First-principles data

bcc Fe [Im-3m, cubic], ε_biax = +2% in the (001) plane by r²SCAN → net spin moment 2.6 Bohr magnetons per atom [observed: unstrained Fe (Im-3m): saturation moment per atom = 2.22 μB (magnetization)]
tetragonal Gd2O2Te [I4/mmm, tetragonal] by HSE → net spin moment 2.8 Bohr magnetons per atom